DFT results

Q: What does DFT (LDA) give for SnSi7C5Ge3 (space group Pm, #6)?
A: The volume per atom is 13.6 Å³/atom.

Q: What does MACE-MPA-0 (machine-learned potential) give for InGaAl2NAs3 (space group Amm2, #38)?
A: The volume per atom is 21.3 Å³/atom.

Q: What does DFT-PBEsol give for La4Y2O9 (space group C2/m, #12) (external pressure of 15 GPa)?
A: The volume per atom is 13.6 Å³/atom.

Q: What does vdW-DF give for BVO4 (space group I-4, #82)?
A: The volume per atom is 14.1 Å³/atom.

Q: What does BLYP give for Cu6SnSb (space group Pmm2, #25) (uniaxial strain ∥ [001]: +3%) (remark: doubtful: it relaxed to a cell whose proportions differ from the given one's by over 8%)?
A: The volume per atom is 16.3 Å³/atom.

Task: estimate the DFT-PBE result for Ta5Al2C3 (space group R-3m, #166) (external pressure of 16 GPa).
Answer: volume per atom 13.0 Å³/atom

Task: estimate the PET-OMat-S+D3(BJ) (machine-learned potential) result for MnSO4 (space group Cmcm, #63) (+0.75% (100) biaxial strain).
Answer: volume per atom 12.3 Å³/atom
As measured, unstrained MnSO4 (Cmcm) has a volume of 12.09 Å³/atom (diffraction).

Task: estimate the PET-MAD-S 1.6+D3(BJ) (machine-learned potential) result for h-ScN (space group P6_3/mmc, #194).
Answer: volume per atom 13.2 Å³/atom
Experiment gives ScN (Fm-3m) a volume of 10.94 Å³/atom (diffraction).